| compound | symmetry | system | experimental value | method | volume [Å³/atom] |
|---|---|---|---|---|---|
| Ru₄GeSi₃ | R3 | - | - | LDA | 13.0 |
| Zn₄SSe₃ | Cm | Cm atomic arrangement with 46% mixed pairs | - | Stillinger-Weber (force field) | 22.1 |
| Cs₅Cd₂As₃ | I4/mmm | - | - | PBEsol | 34.7 |
| RhIrO₄ | Cmmm | -1% isotropic strain within the (100) plane | - | PW91 | 10.6 |
| BiGa₂N₃ | Imm2 | - | - | MACE-MPA-0+D3(BJ) (machine-learned potential) | 13.8 |
| CuInSn | I4mm | pressurized to 3 GPa | - | r2SCAN | 19.8 |
| bcc tantalum | - | - | volume = 18.01 Å³/atom (diffraction) | LDA | 17.3 |
| YScInN3 | P3m1 | -2.4% biaxial strain in the (11-20) plane | - | PBEsol | 12.2 |
| SnGeSi₄N₈ | Pm | uniaxial strain ∥ [001]: +3% | - | PBEsol | 11.8 |
| Ru₂IrAg | Pmm2 | -0.5% isotropic strain within the (001) plane | - | PBEsol | 14.3 |
| alpha-cuprous aluminum tetrachloride | - | - | CuAlCl4 (Pna21): volume = 25.06 Å³/atom (293 K, diffraction) | PET-OMat-S (machine-learned potential) | 26.3 |
| MgZnO₂ | R3̄m | uniaxial strain ∥ [0001]: -2% | - | CHGNet 0.3.0 (machine-learned potential) | 9.8 |
| Zn₃Al₂SnO₈ | Cm | - | - | PBEsol | 10.7 |
| Hf₃NbO₈ | Pmm2 | uniaxial strain ∥ [001]: -0.75% | - | PET-OMAD-S (machine-learned potential) | 10.6 |
| InAgTi2O6 | I-42m | - | - | MACE-MPA-0+D3(BJ) (machine-learned potential) | 11.2 |
| CrMnAs₂ | Pmc2₁ | - | - | PBEsol | 13.8 |
| SnWS₂Se₂ | P3m1 | - | - | PBE+D3(BJ) | 20.7 |
| InGaN₂ | P3m1 | - | - | PW91 | 14.0 |
| Sn₃Ge₂C₉ | R3m | pressurized to 1 GPa | - | rev-vdW-DF2 | 11.9 |
| KTlTeCl₆ | P4₂/mmc | pressurized to 1.5 GPa | - | LDA | 24.6 |
| NbSi₃C₄ | P3m1 | - | - | PET-OMat-S (machine-learned potential) | 11.5 |
| Li₂PTaO₆ | R3 | - | - | MACE-MPA-0+D3(BJ) (machine-learned potential) | 9.5 |
| diplatinum silicide (Pt₂Si) | P6̄2m | - | Pt2Si (I4/mmm): volume = 15.49 Å³/atom (diffraction) | MACE-MPA-0 (machine-learned potential) | 14.8 |
| W₃ReS₈ | P6̄m2 | - | - | PBE+D3(BJ) | 17.3 |